DFT-PBEsol predicts that hexagonal MoP has a mean atomic volume of 14.1 Å3/atom. Experiment gives MoP (P-6m2) a volume of 14.35 Å³/atom (diffraction). DFT-PBEsol gives SnGeO4 (Pmn21) (-2% uniaxial strain along [100]) a mean atomic volume of 10.7 Å3/atom. PET-OMAD-S (machine-learned potential) gives Zr2Ag (I4/mmm) (at 4.5 GPa) a mean atomic volume of 19.6 Å3/atom. When Zr2Ag (I4/mmm) at ambient pressure is measured, the volume is 21.08 Å³/atom (diffraction). MACE-MPA-0 (machine-learned potential) gives CrIr₃ (Pm3̄m) a mean atomic volume of 14.0 Å3/atom. PBE+U gives BaNiFeF₇ (C2) a mean atomic volume of 13.6 Å3/atom. DFT-PBE gives Na₄IrO₄ (I4/m) (at 15 GPa) a mean atomic volume of 11.3 Å3/atom. DFT-PBE gives MnFe (P4/mmm) (+2.4% uniaxial strain along [001]) (remark: doubtful) a mean atomic volume of 10.6 Å3/atom. WC predicts that Sc₅Al₂N₇ (R3̄m) has a mean atomic volume of 10.4 Å3/atom. DFT (r2SCAN) predicts that ordered In₀.₂₅Ga₀.₇₅Sb (R3m) has a mean atomic volume of 30.4 Å3/atom. PET-OMat-S (machine-learned potential) gives Sr₂WO₄ (I4/mmm) a mean atomic volume of 15.2 Å3/atom. WC predicts that InAlS₃ (R3̄) has a mean atomic volume of 19.8 Å3/atom. DFT-PBEsol gives YLaSb₂Te₂ (P4mm) a mean atomic volume of 28.6 Å3/atom. SevenNet-l3i5 (machine-learned potential) gives RuNiGeSi (Pmn2₁) a mean atomic volume of 13.8 Å3/atom. revPBE predicts that TiTaMo2 (Fm-3m) has a mean atomic volume of 16.6 Å3/atom. DFT (LDA) predicts that WMo (Cmme) has a mean atomic volume of 15.3 Å3/atom. Stillinger-Weber (force field) gives ordered Cd₀.₂₅Zn₀.₇₅S₀.₇₅Te₀.₁₂₅Se₀.₁₂₅ (Pm) a mean atomic volume of 22.5 Å3/atom. DFT-PBE predicts that LaAsTe₃ (P2₁/m) has a mean atomic volume of 31.2 Å3/atom. SevenNet-l3i5 (machine-learned potential) gives Gd₂TiAlO₆ (Fm3̄m) a mean atomic volume of 11.1 Å3/atom. rev-vdW-DF2 gives Sn₄C₃Ge (Amm2) a mean atomic volume of 19.9 Å3/atom. DFT-PBEsol gives LiScNbS₄ (P2/m) a mean atomic volume of 18.4 Å3/atom. DFT-PBE predicts that HfVO₄ (Cmmm) has a mean atomic volume of 11.4 Å3/atom. DFT-PBEsol gives Fe₂Ni₅ (C2/m) a mean atomic volume of 10.6 Å3/atom. PBE+U gives LiCr3Co2O8 (R3m) a mean atomic volume of 10.3 Å3/atom. DFT-PBEsol gives Y₂CdSe₄ (P3m1) (at 0.5 GPa) a mean atomic volume of 32.3 Å3/atom.